Calculations on tetragonal Ti2ZrC3 (No. 139) with GGA-PBEsol yield a density of states within about 0.2 eV of the Fermi energy of 0.137 states/eV per atom, a modulus of rigidity (Hill average) of 175.6 GPa, a Hill-averaged Young's modulus of 425.9 GPa, an elastic stiffness c11 of 476.9 GPa, an elastic stiffness c12 of 147.2 GPa and an elastic stiffness c13 of 111.8 GPa. Calculations on trigonal IrCuAl3 (No. 156) with GGA-PBEsol yield a density of states within about 0.2 eV of the Fermi energy of 0.199 states/eV per atom, a direction-averaged ω_p of 5.105 eV, an intraband plasma frequency ω_p (E ∥ ab) of 5.563 eV, an intraband plasma frequency ω_p (E ∥ c) of 4.034 eV, a ρ_0λ averaged over transport directions of 16.62 10⁻¹⁶ Ω m² and an in-plane ρλ product of 13.89 10⁻¹⁶ Ω m². With r²SCAN, we obtain for gamma-molybdenum monocarbide (No. 187) a density of states within about 0.2 eV of the Fermi energy of 0.195 states/eV per atom, a mean Fermi speed of 5.847 10⁵ m/s, a direction-averaged ω_p of 4.178 eV, an intraband plasma frequency ω_p (E ∥ ab) of 4.363 eV, an intraband plasma frequency ω_p (E ∥ c) of 3.780 eV and a ρ_0λ averaged over transport directions of 17.20 10⁻¹⁶ Ω m². Calculations on C54 TiSi2 (Fddd) (+1% biaxial strain in the (001) plane) with r²SCAN yield a density of states within about 0.2 eV of the Fermi energy of 0.343 states/eV per atom, a direction-averaged ω_p of 5.228 eV, a ρ_0λ averaged over transport directions of 12.59 10⁻¹⁶ Ω m², an E(ε) − E(0) of 2.896 meV atom⁻¹ and an average in-plane normal stress (+ tensile, − compressive) of 3.279 GPa. Experiment gives unstrained TiSi2 (Fddd) a plasma energy of 4.2 eV (Drude fit to optical constants).